spinel Mg2GeO4, under uniaxial strain of +1.5% in the [001] direction by PBEsol (remark: without LO-TO splitting) -> highest optical phonon frequency at Γ 738 cm-1 [expt.: unstrained Mg2GeO4 (Fd-3m): highest zone-centre phonon = 777 cm⁻¹ (powder, Raman)]
AuLiF4 (space group I4/mcm) by PBEsol (remark: without LO-TO splitting) -> highest optical phonon frequency at Γ 569 cm-1